DFT results

CdZn5O6 (space group R3), neutral V_Zn (site 1 of 3), 24-atom supercell, referenced to the pure elements; DFT (PBEsol); E_f 5.49 eV
HfPt2Se5Te (space group Cm); PET-OMAD-S (machine-learned potential) (remark: doubtful: it includes the strain energy of another functional's geometry); ΔHf -0.61 eV per atom
Li2TeO3 (space group C2/c); PBE+D3(BJ); average layer spacing d_avg 6.498 Å
Na2PS3 (space group C2/m), (110) surface, 5.6 Å film; DFT (PBEsol); average nearest-neighbor distance ⟨dNN⟩ 2.283 Å; slab thickness between the outermost nuclei 4.271 Å; shortest interatomic contact 2.017 Å
Hf2ZrS6 (space group P-3m1), As_S (site 2 of 3), site fraction 1/24; PBE+D3(BJ); unit-cell parameter a 3.608 Å; unit-cell edge length c 17.14 Å; average nearest-neighbor distance at the 3-coordinate dopant site 2.684 Å; ΔV_atom/V_atom -0.632 %
Zr4N4Cl3Br, 2D slab; HSE03; calculated width of the largest electronic gap close to EF 2.705 eV; calculated highest occupied to lowest unoccupied eigenvalue gap 2.705 eV
InGaS2 (space group P63mc), 2D slab, 3-layer-thick film; DFT-LDA (remark: doubtful); ionization energy 6.50 eV
LiGeTaO5 (space group C2/c), Co substituting for Li, 1 in 4; PBE+U; total spin moment per cell 2 Bohr magnetons; largest on-site spin moment 2.069 Bohr magnetons
FeNiB2 (010) (space group P21/m), 6.0 Å thin film; DFT (PBEsol) (remark: doubtful); average nearest-neighbor distance ⟨dNN⟩ 1.913 Å; slab thickness between the outermost nuclei 4.436 Å; shortest interatomic contact 1.755 Å
MnCuInAl (space group P4mm); SevenNet-0 (machine-learned potential); C44 11.09 GPa; Poisson's ratio (Voigt–Reuss–Hill average) 0.405; speed of sound (longitudinal, polycrystalline) 3.944 km/s; isotropic aggregate VS 1.578 km/s; Debye temperature (elastic) 215.0 K
TiTaO4 (space group P21/c); SevenNet-0 (machine-learned potential); Debye temperature (elastic) 480.0 K
SnSSe (space group Cm); HSE06@PBE; calculated energy band gap 1.36 eV; vs lab value: SnSSe (alloy, P-3m1): band gap = 1.59 eV (nanostructure, diffuse reflectance)
NiZnAl4 (space group I422), Ga_Zn, site fraction 1/4; r2SCAN+SOC (remark: doubtful: it includes the strain energy of another functional's geometry); substitution energy 0.17 eV
La2O3 (space group P6/mmm), neutral O vacancy, 30-atom cell, O-rich; DFT (PBE); E_f 5.82 eV
HfZr3 (11-20) (space group P-6m2), 9.5 Å thin film; DFT (PBE) (remark: doubtful: it includes the strain energy of another functional's geometry); surface energy per unit area 1.69 J/m^2
Ga8Se7S, neutral Ga_Se (site 3 of 3) in a sheet, 32 atoms/cell; DFT (PBEsol) (remark: doubtful); total spin moment per cell 0.333 Bohr magnetons; largest on-site spin moment 0.044 Bohr magnetons
GeSi2N4 (space group P21/m), neutral N vacancy (site 3 of 4), 28-atom cell; DFT (PBE) (remark: doubtful); total spin moment per cell 0.498 Bohr magnetons; largest on-site spin moment 0.072 Bohr magnetons
Mg2LaTaO6 (11-20) (space group R-3), 8.4 Å thin film; DFT (PBEsol); calculated Eg (direct) 3.421 eV
hcp Pt (space group P63/mmc), Ga substituting for Pt, 1 in 36; DFT (PBEsol) (remark: doubtful); N(E) within ~0.4 eV of EF 1.426 states/eV per atom
In4PAs2Sb (space group R3m), neutral V_As (site 2 of 2), 32-atom supercell, referenced to the pure elements; rSCAN (remark: doubtful: it includes the strain energy of another functional's geometry); E_f 2.83 eV
tetragonal tungsten silicide (100), 8.1 Å thin film; WC (remark: doubtful: it includes the strain energy of another functional's geometry); surface energy per unit area 2.89 J/m^2
CoNi2Si6 (space group P-3m1), (10-10) surface, 9.9 Å film; r2SCAN meta-GGA (remark: doubtful: it includes the strain energy of another functional's geometry); surface energy per unit area 1.78 J/m^2
HfTi3O8 (space group I-42m); HSE06 hybrid DFT (remark: doubtful: it includes the strain energy of another functional's geometry); E_mix (ref. HfO2 and TiO2, both P42/nmc) -11.26 meV atom⁻¹
NbNi3 (space group Pmmn); PET-OMat-S (machine-learned potential); volume per atom 12.4 Å3/atom; vs lab value: volume = 12.32 Å³/atom (diffraction)